DFT results

r²SCAN gives LiLaTi2O6 (I-42m) (at 3 GPa) a volume of 11 Å³/atom. r²SCAN predicts that SiGe (I4̄m2) has a volume of 21 Å³/atom. SevenNet-0+D3(BJ) (machine-learned potential) predicts that CdZn₄Se₅ (I4̄m2) has a volume of 24 Å³/atom. GGA-PBEsol predicts that GaAl3O6 (Cm) has a volume of 10 Å³/atom. GGA-PBEsol predicts that Sc2BN3 (P63mc) has a volume of 12 Å³/atom. Experiment gives unstrained MoN (P63mc) a volume of 10.01 Å³/atom (diffraction). GGA-PBEsol gives δ3-molybdenum mononitride (uniaxially strained by -3% along [11̄00]) a volume of 10 Å³/atom. PET-OMat-S (machine-learned potential) predicts that TaNb₄N₅ (Amm2) (under biaxial strain of +0.75% in the (001) plane) has a volume of 11 Å³/atom. revTPSS gives Ba₂ZrTiO₆ (P4/mmm) (uniaxially strained by +1.5% along [110]) a volume of 14 Å³/atom.